Task: estimate the DFT-LDA result for scheelite-type SrMoO4 (remark: without LO-TO splitting).
Answer: highest zone-center phonon frequency 900 cm⁻¹
As measured, it has a highest zone-centre phonon of 888 cm⁻¹ (spontaneous Raman).

Task: estimate the BEEF-vdW result for covellite CuS [P63/mmc] (remark: without LO-TO splitting).
Answer: highest zone-center phonon frequency 431 cm⁻¹
In the lab, CuS (P63/mmc) shows a highest zone-centre phonon of 475 cm⁻¹ (film, Raman spectroscopy).

Task: estimate the r²SCAN result for KNb3O8 [Cmcm] (remark: without LO-TO splitting).
Answer: highest zone-center phonon frequency 993 cm⁻¹

Q: What does AM05 give for ZnWO4 [P2/c] (remark: without LO-TO splitting)?
A: The highest zone-center phonon frequency is 881 cm⁻¹.
When it is measured, the highest zone-centre phonon is 908 cm⁻¹ (wolframite, monoclinic, powder, 300 K, Raman scattering).